Calculated properties

Within AM05, stannite-type CuMn2InSe4 [I-42m] is found to have a magnetic moment per atom of 0.00 μB per atom.
Within r²SCAN+rVV10, r-BN [R3m] ([11-20] axis strained uniaxially by +3%) is found to have a theoretical smallest valence-to-conduction band gap at the same k-point of 5.244 eV. As measured, BN (hexagonal (h-BN), P63/mmc) has a smallest direct gap of 6.4 eV (film, 300 K, photocurrent spectroscopy).
intermetallic LaCoZnGa2 [I-4m2] was studied in HSEsol, where its theoretical bandgap energy equals 0.00 eV.
Within DFT-r2SCAN, GePt2SiTi2 [R3m] ([0001] axis strained uniaxially by -1.5%) is found to have a lattice parameter a of 4.195 Å, a length of lattice vector c of 20.18 Å, a mass density of 9.503 g/cm^3, an average nearest-neighbor distance of 2.521 Å, a minimum first-shell distance around Si of 2.498 Å and a distance from silicon to the furthest atom in its first coordination sphere of 2.548 Å.
Ag2BrCl5Na4 [Cmmm] was studied in DFT-PBEsol, where its polycrystalline longitudinal sound velocity equals 3.802 km/s, its polycrystalline transverse sound velocity equals 1.933 km/s and its Debye temperature ΘD from the average sound velocity equals 230.9 K.
Within r²SCAN+SOC, calcium oxide (CaO) [P6_3/mmc] is found to have a V/N of 13.7 Å³ per atom. Experimentally, CaO (Fm-3m) has a volume of 13.92 Å³/atom (300 K, diffraction).
Within MACE-MPA-0 (machine-learned potential), zinc gallium aluminum sulfide (Zn3GaAlS6) [R3m] is found to have a V/N of 20.1 Å³ per atom.
ClH2LuS2 [P2_1/m] was studied in DFT-HSE06, where its lowest q = 0 optical phonon frequency ν_opt (minus sign if imaginary) equals 63.66 1/cm.